Computed values

Formula & Symmetry & Method & Result & lab value \\
\hline
Magnéli phase V$_7$O$_{13}$ & - & r2SCAN+U & volumetric mass density 4.66 g/cm³; energy above the lowest-energy combination of other phases 4 meV/atom; D(E$_F$) 0.08 per eV per atom & - \\
ScFe4Ge2 & P42/mnm & r2SCAN & largest atomic magnetic moment 2.60 μB; saturation magnetic polarisation J$_s$ 0.00 T; magnitude of the spin polarization at the Fermi level 0.00 %; E(lowest non-FM order) − E(FM) -7 meV per magnetic atom & - \\
Ba$_2$CaB$_2$O$_6$ & C2/m, #12 & derived from r2SCAN and from AFQMC on cohesion (with the RPA's size correction) & cohesive energy density (CED) by auxiliary-field QMC 0.4522 eV/Å³ & - \\
InAu$_2$Ag$_2$(10$\bar{1}$) surface & C2/m, #12 & r2SCAN & surface energy per unit area 0.91 J/m^2 & - \\
perovskite lanthanum yttriate & - & r2SCAN+U & volumetric mass density 6.00 g/cm³; energy above the lowest-energy combination of other phases 16 meV/atom & - \\
Sr3AsP2 & P-62m & r2SCAN & bulk modulus K 46 GPa & - \\
PbO & P4/nmm & HSE06 & theoretical energy gap 2.24 eV & band gap = 1.9 eV (tetragonal alpha-PbO, optical measurement) \\
Co21Sn2B6 & Fm-3m & PBEsol & largest atomic magnetic moment 1.72 μB; saturation magnetic polarisation J$_s$ 0.79 T; magnitude of the spin polarization at the Fermi level 50 %; E(lowest non-FM order) − E(FM) 15 meV per magnetic atom & saturation moment per atom = 0.514 μB (tau (Cr23C6 type), per Co atom, extrapolated to 0 K and infinite field) \\
Pd$_3$Ti$_2$(010) surface & Cmcm, #63 & r2SCAN & surface energy per unit area 1.68 J/m^2 & - \\
PbCu$_2$La$_2$ & Cmmm, #65 & r2SCAN & theoretical energy gap 0.00 eV & - \\
AgCaAs & P$\bar{6}$2m, #189 & r2SCAN & volume 21.3 Å3/atom & volume = 21.32 Å³/atom (diffraction) \\
L12 Fe3Ga & Pm-3m & r2SCAN & E$_f$ -0.13 eV/atom & - \\
Lu$_4$CsF$_{13}$ & Cm, #8 & r2SCAN0 & volume 16.6 Å3/atom & - \\
chalcopyrite silver aluminum ditelluride & - & r2SCAN+rVV10 & E$_f$ -0.40 eV/atom & - \\
TiGeO$_3$ & R$\bar{3}$, #148 & a photovoltaic cell's simulation (drift-diffusion, with HSE06's gap and AMSET on r2SCAN's bands) & η$_{cell}$ under lamp irradiation 3.46 %; J–V curve fill factor under lamp irradiation 77 %; J$_{sc}$/P$_{in}$ under the lamp 56 mA/W; open-circuit voltage under lamp illumination 0.80 V & - \\
NiMnSi$_2$ & P2$_1$, #4 & r2SCAN & volumetric mass density 6.26 g/cm³; energy above the lowest-energy combination of other phases 29 meV/atom; atomization energy per atom 4.69 eV/atom; D(E$_F$) 0.18 per eV per atom & - \\